DFT results

- X2-yttrium oxyorthosilicate, (010) biaxial strain, ε = +0.5%: r2SCAN meta-GGA mean atomic volume 13.5 Å3/atom [lab value: unstrained Y2SiO5 (C2/c): volume = 13.32 Å³/atom (diffraction)]
- Rb2Ag2ZrSe4 in C222, at 2 GPa: DFT (PBEsol) mh* (harmonic average over directions) 0.821 m0, 50th-percentile optical transition energy 4.718 eV
- MgLu3Rh3Cu2 in Amm2, +1.6% biaxial strain in the (001) plane: DFT (PBEsol) mean atomic volume 17.8 Å3/atom
- CrPt in P4/mmm, ε_[001] = -1%, uniaxial: DFT (PBEsol) N(E) within ~0.4 eV of EF 0.963 states/eV per atom, maximum spin magnetic moment on a single atom 1.779 μ_B, total energy per atom referenced to zero strain 1.727 meV per atom, longitudinal stress in uniaxial tension (+) or compression (−) -3.553 GPa [lab value: unstrained CrPt (CuAuI type, P4/mmm): ordered moment = 2.24 μB (for Cr, 300 K, atomically ordered)]
- ScHf2Fe9 in R-3m, (0001) biaxial strain, ε = +4.5%: PBEsol+DMFT highest long-lived on-site d-electron moment in the paramagnetic (PM) phase 1.402 μ_B, largest instantaneous d-electron local moment 2.179 μ_B, quasiparticle mass renormalization 2.640
- CaCu in Pm-3m, lattice fixed to that of CaZn: LAK N(E) within ~0.2 eV of EF 0.789 states/eV per atom, Fermi velocity averaged over the Fermi surface 6.100 10⁵ m/s
- MgMnCoPt in P-42m: r2SCAN meta-GGA unit-cell edge length a 6.054 Å, lattice constant c 6.173 Å, ρ 9.782 g/cm^3, mean nearest-neighbour (NN) spacing 2.597 Å, minimum first-shell distance around Mn 2.547 Å, longest Mn bond length in the first coordination shell 3.241 Å
- Na3SiTe3 in C2/m: DFT (PBEsol) Na-site bond distance averaged over the first neighbor shell 3.496 Å
- Ge2Sn3ZnO6 in P4mm, at 1 GPa: r2SCAN+rVV10 relative volume variation -2.881 %
- C12H4I4Se2S4 in P-1, at 2 GPa: HSE06 hybrid DFT calculated direct band gap 0.194 eV
- r-boron nitride, at 3 GPa: optB88-vdW electron effective mass 0.49 m0
- SmCuO3 in Pm-3m: PBEsol+SOC N(E) within ~0.2 eV of EF 1.529 states/eV per atom, maximum spin magnetic moment on a single atom 5.066 μ_B, magnitude of the largest atomic orbital magnetic moment 1.764 μ_B
- Ba3NiN2O in P4/mmm: DFT (PBEsol) N(E) within ~0.2 eV of EF 0.344 states/eV per atom, spin polarization around the Fermi energy 11.79 %, maximum spin magnetic moment on a single atom 0.825 μ_B
- Cu4AlGaO7 in P6_3/mmc: r2SCAN meta-GGA N(E) within ~0.4 eV of EF 0.504 states/eV per atom, spin polarization around the Fermi energy -74.56 %, maximum spin magnetic moment on a single atom 0.631 μ_B
- Mo2Ni in I4/mcm, (001) biaxial strain, ε = +1.6%: EAM (force field) mean atomic volume 14.4 Å3/atom
- Sc2CoIn in P4/mmm: MACE-MPA-0 (machine-learned potential) mean atomic volume 18.9 Å3/atom